r2SCAN predicts that SmCuGa3 [I4mm] has a V/N of 18.0 Å3/atom. As measured, it has a volume of 18.13 Å³/atom (293 K, diffraction).